Rb4HCl3 (P4/mmm), (110) surface, 16.2 Å film / PET-MAD-S 1.6 (machine-learned potential) / surface energy: 0.13 J/m2
tetragonal BiCuSeO (#129) / DFT-PBEsol / volume: 16.9 Å³/atom
cubic Li$_2$AuCd (#225) / DFT-r2SCAN / density of states within about 0.4 eV of the Fermi level: 0.281 states/eV per atom
tetragonal Mo$_3$B$_2$ (#127) / DFT-PBE / volume: 11.5 Å³/atom
SnGeSb4Te8 (C2/m) / PET-MAD-S 1.6 (machine-learned potential) (remark: doubtful: it includes the strain energy of another functional's geometry) / formation energy: -0.14 eV/atom
tetragonal In$_2$GaSb$_3$(100) slab (#119), film 9.0 angstroms in thickness / DFT (LDA) (remark: doubtful: it includes the strain energy of another functional's geometry) / surface energy: 0.58 J/m2
cubic SrZn$_{13}$ (#226) / PW91 / density of states within about 0.4 eV of the Fermi level: 0.158 states/eV per atom
LaNbO4 (I41/a) / PET-OMAD-S (machine-learned potential) / volume: 14.2 Å³/atom; vs expt.: LaNbO4 (C2/c): volume = 13.85 Å³/atom (diffraction)